First-principles data

With rev-vdW-DF2, we obtain for PbSn2O3 in P4/nmm (+0.75% uniaxial strain along [001]) a volume of 19.0 Å³ per atom.
With rev-vdW-DF2, we obtain for Mo2Sn3S10 in C2/m (+2.4% uniaxial strain along [010]) a volume of 21.3 Å³ per atom.
With DFT (LDA), we obtain for Cd3SeTe2 in I-4m2 a volume of 31.2 Å³ per atom.
With PET-OMat-S (machine-learned potential), we obtain for Ga2Al2Sb3P in P3m1 (-1.5% biaxial strain in the (0001) plane) a volume of 27.0 Å³ per atom.
Calculations on SnPd4Te5Se5 in P3m1 (-0.75% uniaxial strain along [1-100]) with rev-vdW-DF2 yield a volume of 23.3 Å³ per atom.
With DFT-r2SCAN, we obtain for MoNiSi in F-43m a volume of 14.5 Å³ per atom.
Calculations on ordered Cd0.8Zn0.2Te in Cm (-1% biaxial strain in the (001) plane) with MACE-MPA-0 (machine-learned potential) yield a volume of 34.9 Å³ per atom.
Calculations on ordered Al0.75Ga0.25P in Cm with GFN1-xTB (tight binding) yield a volume of 21.7 Å³ per atom.
In the lab, CoRhAs (Pnma) shows a volume of 12.99 Å³/atom (diffraction). With PET-OMat-S (machine-learned potential), we obtain for CoRhAs in P-62m a volume of 14.0 Å³ per atom.
With PET-OMat-S (machine-learned potential), we obtain for ZrWN2 in P4/mmm (at 1.5 GPa) a volume of 11.1 Å³ per atom.
Calculations on Cd5S2Se3 in I-4m2 with PET-OMat-S (machine-learned potential) yield a volume of 28.3 Å³ per atom.
Calculations on SrPbTi2O6 in P4/mmm (at 3 GPa) with LAK yield a volume of 12.2 Å³ per atom.
Calculations on TiGaAl in I41md with DFT-PBEsol yield a volume of 15.3 Å³ per atom.
With DFT-PBE, we obtain for ordered PbS0.2Te0.8 in I4/mmm a volume of 33.9 Å³ per atom.
With TPSS, we obtain for In5GaP2As4 in Cm a volume of 27.2 Å³ per atom.
Calculations on Co2PtPdSi4 in Pm with DFT (LDA) yield a volume of 12.8 Å³ per atom.
Calculations on CrVP2 in Imm2 with rVV10 yield a volume of 13.1 Å³ per atom.
Calculations on KNaH4N2 in Pm (at 3 GPa) with PET-OMat-S (machine-learned potential) yield a volume of 10.8 Å³ per atom.
Calculations on ZrTa4C5 in C2/m (-1.2% biaxial strain in the (001) plane) with PET-OMat-S (machine-learned potential) yield a volume of 11.3 Å³ per atom.
Experiment gives CsGaTe2 (C2/c) a volume of 38.40 Å³/atom (diffraction). Calculations on CsGaTe2 in C2/c with PET-MAD-S 1.6 (machine-learned potential) yield a volume of 39.9 Å³ per atom.
Calculations on beta-Pd3Mg with DFT-PBEsol yield a volume of 14.9 Å³ per atom.
In experiments on CuSn (P63/mmc), the volume is 19.33 Å³/atom (diffraction). With PET-OMAD-S (machine-learned potential), we obtain for NiAs-type CuSn a volume of 18.2 Å³ per atom.
In the lab, WS2 (R3m) at ambient pressure shows a volume of 17.74 Å³/atom (diffraction). Calculations on 1T-WS2 (at 1 GPa) with GFN1-xTB (tight binding) yield a volume of 16.0 Å³ per atom.
With PET-MAD-S 1.6+D3(BJ) (machine-learned potential), we obtain for ScAl2BN4 in Cm (at 6 GPa) a volume of 8.8 Å³ per atom.